Crystal; Space group; Case; observed; Theory; Remark; Highest Γ-point phonon frequency [cm^-1]
Cl3 Sn1; #12; -; -; HSE06+D3; without LO-TO splitting; 382
delafossite CuAlO2; R-3m; -; highest zone-centre phonon 773 cm⁻¹ (delafossite 3R, powder, 300 K, Raman spectroscopy); r2SCAN; without LO-TO splitting; 778
Ag3PS4; Pmn21; +1.5% biaxial strain in the (001) plane; -; PBEsol; without LO-TO splitting; 513
Cl2 Cs2 F4 Pt1; #139; -1% uniaxial strain along [001]; -; PBEsol; without LO-TO splitting; 554
ordered ZrS₀.₅Se₀.₅Te; #156; at 1.5 GPa; -; LDA; without LO-TO splitting; 301
ordered In₀.₂Al₀.₈P₀.₄Sb₀.₆; #160; -; -; r2SCAN; without LO-TO splitting; 426
B1 Ca2 H1 N2; #166; -; -; PBEsol; without LO-TO splitting; 1770
Cd2BeS2Te; I-4m2; -; -; HSE06; without LO-TO splitting; 484
Al1 Bi1 Cd2 O6; #146; -; -; PBEsol; without LO-TO splitting; 637
ordered Sr₀.₅Ca₁.₅Ag₃Ga; #160; -; -; PBEsol; without LO-TO splitting; 191
Ca4PTe2Cl; I4/mmm; -; -; PET-OMAD-S (machine-learned potential); without LO-TO splitting; 296
anatase-type ZrO₂; #141; -1.2% biaxial strain in the (110) plane; unstrained ZrO2 (monoclinic, P21/c): highest zone-centre phonon 757 cm⁻¹ (highest Raman-active mode, Raman spectroscopy); PBEsol; without LO-TO splitting; 624
Bi1 O4 Sb1; #8; -; Bi1 O4 Sb1 (C2/c): highest zone-centre phonon 783 cm⁻¹ (powder, Raman); r2SCAN; without LO-TO splitting; 794
Ta3RuVN5; P3m1; -; -; PBEsol; without LO-TO splitting; 637
Zn2SnSe4; I-4; at 6 GPa; -; r2SCAN; without LO-TO splitting; 267
2H-WSe₂; -; +3% shear strain between [11-20] and [0001]; unstrained WSe2 (P63/mmc): highest zone-centre phonon 310 cm⁻¹ (resonant Raman scattering); PET-OMAD-S+D3(BJ) (machine-learned potential); without LO-TO splitting; 313